Calculated properties

When LaZrBi in P4/nmm, No. 129 is calculated with r²SCAN, the V/N is 30 Å³/atom.
We ran GGA-PBEsol on MgSc2SiO6 in R3 and found that its V/N is 10 Å³/atom.
When NbVMo$_2$ in Imm2, No. 44 is calculated with HSE12s, the V/N is 15 Å³/atom.
We ran r²SCAN on MgCd$_4$ZnO$_6$ in Pm, No. 6 and found that its V/N is 18 Å³/atom.
When VTa$_4$HfC$_6$ in P$\bar{3}$m1, No. 164 is calculated with MS-PBEl, the V/N is 11 Å³/atom.
When SrIrCuZn in R3m, No. 160 is calculated with r²SCAN+D3(BJ)-ATM, the V/N is 21 Å³/atom.
We ran r²SCAN on KTlAgTaSe4 in I222 and found that its V/N is 28 Å³/atom.
When GaAlB$_2$N$_4$ in Amm2, No. 38 (-0.8% (001) biaxial strain) is calculated with GGA-PBEsol, the V/N is 8 Å³/atom.
When CsNO$_2$ in Imm2, No. 44 is calculated with HSE, the V/N is 26 Å³/atom.
We ran r²SCAN on AgAuIn2 in Amm2 and found that its V/N is 21 Å³/atom.
When Pb$_5$SnS$_5$Te in P3m1, No. 156 is calculated with r²SCAN+rVV10, the V/N is 28 Å³/atom.
We ran PET-OMat-S (machine-learned potential) on W2MoGeC4 in P3m1 (-1% biaxial strain in the (11-20) plane) and found that its V/N is 13 Å³/atom.
When VWSe$_3$Te in P3m1, No. 156 is calculated with LDA, the V/N is 20 Å³/atom.
We ran PET-MAD-S 1.6 (machine-learned potential) on AgBiF$_4$ in I4$_1$/amd, No. 141 (+2.4% (001) biaxial strain) and found that its V/N is 16 Å³/atom.
We ran SG4 on Zr$_8$CuAgGa$_2$ in P422, No. 89 and found that its V/N is 20 Å³/atom.
When CsRbLi$_2$I$_4$ in Imm2, No. 44 is calculated with PET-OMat-S (machine-learned potential), the V/N is 43 Å³/atom.
We ran GGA-PBEsol on BaAgSeF in P4/nmm, No. 129 (+3% [100] uniaxial strain) and found that its V/N is 22 Å³/atom.
When CsSrH2F in P4/mmm (at 1 GPa) is calculated with LDA, the V/N is 20 Å³/atom.
When Cu2SiS3 in Cmc21 is calculated with SevenNet-0 (machine-learned potential), the V/N is 18 Å³/atom.
We ran HSE on Nb$_3$Ta$_2$Mo in Amm2, No. 38 and found that its V/N is 17 Å³/atom.
We ran MACE-MPA-0 (machine-learned potential) on RbKAuAs in Ama2, No. 40 and found that its V/N is 32 Å³/atom.
When rock-salt PbSe in Fm-3m is calculated with GFN1-xTB (tight binding), the V/N is 26 Å³/atom. Experiment gives PbSe (Fm-3m) a volume of 28.45 Å³/atom (120 K, diffraction).
When CaRhNiGe$_2$ in I$\bar{4}$m2, No. 119 is calculated with GGA-PBEsol, the V/N is 17 Å³/atom.
We ran optB86b-vdW on LuMgNO in P4/mmm (+3% biaxial strain in the (110) plane) and found that its V/N is 12 Å³/atom.